ScInO3 (P63/mmc) / PBE / E_f: -2.5 eV/atom
Rb3BiCl6 (Fm-3m) / r²SCAN / E_f: -1.8 eV/atom
tetragonal perovskite TiBaO3, +0.8% uniaxial deformation along [001] / GW (G₀W₀@PBE) / calculated energy gap: 3.3 eV [experiment: unstrained TiBaO3 (perovskite, P4mm): band gap = 3.3 eV (approximate)]
HgPbTe2 (P3m1) / r²SCAN / E_f: -0.2 eV/atom
GaTe, freestanding sheet, using the GaSe cell parameters / HSE06 / calculated min. direct gap: 3.115 eV
GaSe, sheet / GLLB-SC / calculated energy gap: 2.9 eV
1T-SnS2, -1.6% biaxial strain parallel to (0001) / PBE+D3(BJ) / atomic volume: 22 Å³ per atom
TaO2F (P42/mmc), -1.6% biaxial strain parallel to (100) / PBEsol / calculated min. direct gap: 2.499 eV [experiment: unstrained TaO2F (perovskite-type with empty A site, Pm-3m): band gap = 4.1 eV (powder, diffuse reflectance)]
Be3ZnS3Se (R3m) / PET-OMat-S (machine-learned potential) (remark: without LO-TO splitting) / ω_max(Γ): 605 1/cm
PdCoFe (P3m1) / SevenNet-0 (machine-learned potential) (remark: doubtful: it relaxed to a cell whose proportions differ from the given one's by over 8%) / E_f: 0.1 eV/atom
CaCdB4H16 (Cmm2) / PET-OMat-S (machine-learned potential) / atomic volume: 11 Å³ per atom
AlPrO2S (P4/mmm) / PBE / atomic volume: 14 Å³ per atom
SnC (P-6m2) / rev-vdW-DF2 / lowest optical-branch frequency at the BZ center (negative for an imaginary mode): -185.4 1/cm
Zr2AsN2 (I4/mmm), under 2 GPa / r²SCAN (remark: without LO-TO splitting) / ω_max(Γ): 727 1/cm
ordered Ge0.75Sn0.25 (R3m), -3% uniaxial deformation along [11-20] / PBE / cell parameter along the c axis: 20.90 Å / D_calc: 5.272 g/cm3 / mean NN distance: 2.534 Å / shortest bond length from Ge to its first coordination sphere: 2.492 Å / distance from germanium to the furthest atom in its first coordination sphere: 2.685 Å / avg. transverse strain ε_T: 0.693 %
TiTaSi4 (C2/m), +1% biaxial strain in the (001) plane / WC / calculated energy gap: 0.0 eV
TiSiO4 (P63mc), +1% biaxial strain parallel to (0001) / PBEsol / energy relative to the unstrained structure: 1.743 meV/atom / mean in-plane normal stress in the tension-positive convention: 1.477 GPa
Ga2SeS, sheet / r²SCAN (remark: doubtful) / conduction-band effective mass: 0.46 mₑ
NbMo3C2N2 (Pm), -2.4% biaxial strain in the (010) plane / PET-MAD-S 1.6 (machine-learned potential) / atomic volume: 10 Å³ per atom
TiMoS4 (P-6m2) / rev-vdW-DF2 / E_f: -1.2 eV/atom
ordered Si0.5Ge0.5 (P-3m1) / PBEsol (remark: without LO-TO splitting) / ω_max(Γ): 473 1/cm [experiment: Si0.5Ge0.5 (diamond-type random alloy, Fd-3m): highest zone-centre phonon = 490 cm⁻¹ (film, 300 K, Raman scattering)]
ordered W0.5Mo0.5SSe (P-6m2), -3% biaxial strain parallel to (0001) / PBE+D3(BJ) / energy relative to the unstrained structure: 29.46 meV/atom / mean in-plane normal stress in the tension-positive convention: -8.768 GPa
HgSrBaAs2 (P3m1) / LDA / calculated energy gap: 0.0 eV
Zn2MgO3 (Cmc21) / PBEsol / calculated energy gap: 1.6 eV [experiment: Zn2MgO3 (alloy, P63mc): band gap = 3.99 eV (film, optical transmission)]